Simulation summary

[PBE+D3(BJ)] VSSe in P3m1: mass per unit volume = 5.035 g/cm³, mean nearest-neighbor separation = 2.396 angstrom, lattice parameter a = 3.212 angstrom, lattice parameter c = 23.92 angstrom, ⟨d⟩ from the V site to its 6 NNs = 2.409 angstrom
[LDA] Rb5AgTe3 in P-62m, at 4 GPa: volume per atom = 34.1 Å^3/atom
[PBEsol] GaAlO3 in I4/mcm, at 16 GPa: lattice parameter a = 5.056 angstrom, lattice parameter c = 6.765 angstrom, mass per unit volume = 5.557 g/cm³, mean nearest-neighbor separation = 1.844 angstrom, ⟨d⟩ from the Ga site to its 4 NNs = 2.057 angstrom
[HSE06@PBE] PbSnO3 in Amm2: theoretical Eg^dir = 3.995 eV [experiment: PbSnO3 (Fd-3m): band gap = 2.8 eV (powder, UV-vis diffuse reflectance)]
[AM05] cubic LaTiO3 in Pm-3m: near-Fermi-level density of states (DOS, window half-width ≈ 0.2 eV) = 0.410 states/eV per atom
[PBE] Sn3Si in P-4m2: volume per atom = 31.9 Å^3/atom
[PBE] Ge7Si3 in R3m: directional harmonic mean hole mass ⟨1/mh*⟩⁻¹ = 0.071 m_0
[GLLB-SC] ScAl4BN6 in P3m1, on the lattice of YAl4BN6: directional harmonic mean hole mass ⟨1/mh*⟩⁻¹ = 0.866 m_0